With r²SCAN, we obtain for ordered Mg₀.₅Zn₀.₅O (space group P3m1, No. 156) (biaxially strained by +1% in the (0001) plane) a theoretical band-gap energy of 2.41 eV. Measurements on Mg0.5Zn0.5O (alloy) find a band gap of 4.5 eV (film, metastable solid solution). Calculations on HfSiC₂ (space group P3m1, No. 156) (biaxially strained by -1% in the (112̄0) plane) with PBE yield a lattice constant a of 3.314 Å, a cell parameter along the c axis of 10.93 Å, a density of 7.307 g/cm³, an average nearest-neighbor distance of 1.971 Å, a minimum first-shell distance around C of 1.847 Å and a largest C–ligand distance in the first coordination shell of 2.218 Å. Calculations on δ2-MoN (at a pressure of 10 GPa) with optB88-vdW yield a lowest q = 0 optical phonon frequency ν_opt (minus sign if imaginary) of 161.6 cm⁻¹. With PBE, we obtain for MoFeCa₂Sb₄ (space group P4̄m2, No. 115) (at a pressure of 6 GPa) a V/N of 22.4 Å³/atom. With PET-OMat-S (machine-learned potential), we obtain for an atomically thin sheet of LaCeTe₆ (+1% in-plane biaxial strain) an energy relative to the unstrained structure of 2.707 meV/atom and an average in-plane stress (tensile positive) of 1.738 N/m. Calculations on cuprite Cu₂O (under uniaxial strain of +3% in the [111] direction, other dimensions fixed) with rigid-ion Morse (force field) yield an energy relative to the unstrained structure of 4.841 meV/atom and a uniaxial stress σ (positive in tension) of 3.916 GPa. With PBE+U, we obtain for TaFe₂RbO₆ (space group Imm2, No. 44) a V/N of 15.0 Å³/atom. With GLLB-SC, we obtain for orthorhombic SnSrO₃ (space group Pnma, No. 62) a theoretical band-gap energy of 4.06 eV. In the lab, it shows a band gap of 4.16 eV. With LDA, we obtain for PdLu₄Ge₈ (space group Pmm2, No. 25) (at a pressure of 5 GPa) a near-Fermi-level density of states (DOS, window half-width ≈ 0.4 eV) of 0.332 states/eV per atom. With r²SCAN, we obtain for ordered Ga₀.₂₅Al₀.₇₅N (space group Pm, No. 6) ((010)-plane biaxial strain: +2%, cell clamped out of plane) a theoretical band-gap energy of 3.72 eV. Experiment gives Ga0.25Al0.75N (alloy, wurtzite, P63mc) a band gap of 5.25 eV (film, 300 K, deep-UV photoluminescence). Calculations on Al4Te2SeS (space group P3m1) (-2% uniaxial strain along [1-100]) with PBE+D3(BJ) yield a mean lateral strain ε_lat of 0.464 %. With Stillinger-Weber (force field), we obtain for ordered Cd₀.₂Zn₀.₈S (space group P3m1, No. 156) (biaxially strained by +1% in the (0001) plane) an energy relative to the unstrained structure of 1.701 meV/atom and a mean in-plane normal stress in the tension-positive convention of 1.350 GPa. Calculations on Au₄V (space group I4/m, No. 87) (biaxially strained by +2.4% in the (110) plane) with SevenNet-l3i5 (machine-learned potential) yield an energy relative to the unstrained structure of 6.336 meV/atom and a mean in-plane normal stress in the tension-positive convention of 2.473 GPa. Calculations on MoSTe (space group R3m, No. 160) (biaxially strained by +1.2% in the (0001) plane) with PBE+D3(BJ) yield a lowest q = 0 optical phonon frequency ν_opt (minus sign if imaginary) of 161.7 cm⁻¹. With BLYP, we obtain for AuAlTe2 (space group P3m1) a V/N of 35.5 Å³/atom. Calculations on IrSi (space group Pm3̄m, No. 221) with SevenNet-0 (machine-learned potential) yield a formation energy from the elements of -0.40 eV atom⁻¹. In the lab, IrSi (Pnma) shows a formation enthalpy of -134 kJ/mol (298 K). With Stillinger-Weber (force field), we obtain for ordered HgSe₀.₅Te₀.₅ (space group P4̄m2, No. 115) (under uniaxial strain of -4.5% in the [001] direction, other dimensions fixed) a lowest q = 0 optical phonon frequency ν_opt (minus sign if imaginary) of 57.92 cm⁻¹. Calculations on Bi₃Sr (space group Pm3̄m, No. 221) (same cell size and shape as CaBi₃) with PET-MAD-S 1.6 (machine-learned potential) yield a K0 of 56 GPa. Calculations on ordered Hf₀.₂₅Ti₀.₇₅O₂ (space group C222, No. 21) (under uniaxial strain of +2.25% in the [100] direction) with LDA yield an effective mass of electrons of 0.60 mₑ. With r²SCAN, we obtain for HfLi₅NAs₂ (space group P4/mmm, No. 123) a density of 4.662 g/cm³, an average nearest-neighbor distance of 2.240 Å, a lattice constant a of 5.620 Å, a cell parameter along the c axis of 4.251 Å and an average Hf-site bond length (2 nearest neighbors) of 2.126 Å. Calculations on ordered Hf₀.₇₅Zr₀.₂₅O₂ (space group Immm, No. 71) with PBE yield a theoretical Eg (direct) of 3.722 eV. With TPSS, we obtain for Ge₅Si₂C (space group P3m1, No. 156) a theoretical band-gap energy of 0.00 eV. Calculations on ordered Zr₀.₂₅Ti₀.₇₅N (space group Cmmm, No. 65) with LDA yield a V/N of 9.7 Å³/atom. With SevenNet-l3i5 (machine-learned potential), we obtain for ordered Sn₀.₁Si₀.₉ (space group I4̄m2, No. 119) a lowest q = 0 optical phonon frequency ν_opt (minus sign if imaginary) of 76.06 cm⁻¹. With PET-MAD-S 1.6 (machine-learned potential), we obtain for Ge₃SSeTe (space group P3m1, No. 156) (remark: doubtful: it relaxed to a cell whose proportions differ from the given one's by over 8%) a lowest q = 0 optical phonon frequency ν_opt (minus sign if imaginary) of 52.22 cm⁻¹. With GW (G0W0@PBE), we obtain for chalcopyrite MgSiP₂ (biaxially strained by +3% in the (001) plane) a theoretical Eg (direct) of 1.780 eV. Measurements on unstrained MgSiP2 (chalcopyrite, I-42d) find a band gap of 2.34 eV (UV-vis-NIR transmittance). Calculations on cubic Si₃N₄ with WC yield a V/N of 8.4 Å³/atom. In experiments on Si3N4 (P63/m), the volume is 10.39 Å³/atom (150 K, diffraction). With LDA, we obtain for ordered Zr₀.₅Hf₀.₅Si (space group Pmmm, No. 47) a V/N of 16.8 Å³/atom. With PET-OMat-S (machine-learned potential), we obtain for In4TeSe2S (space group Fmm2) a formation energy from the elements of -0.41 eV atom⁻¹. With SCAN, we obtain for Cd3HgZn2Te6 (space group P3m1) (at 6 GPa) a directional harmonic mean hole mass ⟨1/mh*⟩⁻¹ of 0.178 mₑ. With bond-order (force field), we obtain for wurtzite CdSe (biaxially strained by +0.8% in the (112̄0) plane) a lowest q = 0 optical phonon frequency ν_opt (minus sign if imaginary) of 56.17 cm⁻¹. Calculations on a sheet of HfNbS4 (+2.4% uniaxial strain along a shortest lattice vector) with SevenNet-l3i5 (machine-learned potential) yield an energy relative to the unstrained structure of 4.052 meV/atom and a σ2D (uniaxial, tensile positive) of 1.500 N/m.